## Ni2Pt2GeSi3 in Pm, +0.8% uniaxial strain along [010]
RPBE results
computed band gap: 0.00 eV

## ScPb2NbO6 in Amm2, no. 38
PBEsol results
computed band gap: 2.66 eV
experimental value: ScPb2NbO6 (alloy, Pm-3m): band gap = 3.2 eV (optical absorption edge)

## ordered Hf0.5Zr0.5O2 in Pc, no. 7, -1.5% isotropic strain within the (001) plane
PBE results
computed band gap: 3.91 eV

## FePtNi6 in Cmcm, no. 63, -0.75% isotropic strain within the (010) plane
PBEsol results
computed band gap: 0.00 eV

## Li2SbNbO6 in R3, no. 146
PBEsol0 results
computed band gap: 4.92 eV

## CuPt-ordered InSb0.5As0.5
r2SCAN+D3(BJ) results
computed band gap: 0.00 eV
experimental value: InSb0.5As0.5 (alloy, zinc blende, F-43m): band gap = 0.11 eV (film, 5 K, magneto-infrared transmission)

## PbClI in F-43m, no. 216
GW (G0W0 from PBE) results
computed band gap: 3.19 eV

## Al3PAs2 in P3m1, no. 156, using the Ga3PAs2 cell parameters
PBE+D3(BJ) results
computed band gap: 1.46 eV

## MnFe3 in P4/mmm, no. 123, +2% (110) biaxial strain, out-of-plane dimension fixed
RPBE results
computed band gap: 0.00 eV

## SnMoO5 in P21/m, +1.6% biaxial strain in the (001) plane
HSE06@PBE results
computed band gap: 4.13 eV

## B1 lanthanum monophosphide, +1.2% isotropic strain within the (001) plane
r2SCAN results
remark: doubtful: the gap is so narrow that the bands may be crossed or inverted
computed band gap: 0.10 eV

## ordered In0.5Ga0.5Se in I222, no. 23
GLLB-SC results
computed band gap: 0.60 eV

## vacancy-ordered double perovskite Cs2PtCl6 in Fm-3m, +0.75% biaxial strain in the (001) plane
PBEsol results
computed band gap: 1.96 eV
experimental value: unstrained Cs2PtCl6 (Fm-3m): optical gap = 2.16 eV (powder)

## Cd5SnS5Se in P3m1, no. 156, at a pressure of 0.5 GPa
PBEsol0 results
computed band gap: 2.13 eV

## ThPt5 in P6/mmm
LDA results
computed band gap: 0.00 eV
experimental value: ThPt5 (phase not stated): band gap = 0 eV (a metal, no gap)

## HfTiSe2Te2 in P3m1, no. 156
r2SCAN+D3(BJ) results
computed band gap: 0.00 eV

## Bi3Te2Se in P-3m1, no. 164
PBE+rVV10L results
computed band gap: 0.00 eV

## Ta2W3CN4 in Amm2, no. 38
r2SCAN results
computed band gap: 0.00 eV

## CsCNS in Pnma, +2.4% shear strain between [010] and [001]
HSE06@PBE results
computed band gap: 5.37 eV

## TaTiC2 in R-3m, no. 166
r2SCAN results
computed band gap: 0.00 eV

## lanthanum scandium oxide in P3m1, no. 156, using the LaLuO3 cell parameters
PBE results
computed band gap: 3.38 eV
experimental value: unstrained LaScO3 (Pnma): band gap = 6.0 eV (onset of optical conductivity)

## ordered Sn0.125Si0.875C in Cm, no. 8, [001] axis strained uniaxially by -4.5%
PBE0@PBE results
computed band gap: 2.87 eV

## matlockite-type bismuthyl chloride
GW (G0W0 from PBE) results
computed band gap: 3.59 eV
experimental value: band gap = 3.2 eV (indirect)

## lithium iodide in P63mc, no. 186
PBE0@PBE results
computed band gap: 6.15 eV
experimental value: LiI (P63mc): optical gap = 6.12 eV (film, exciton spectrum)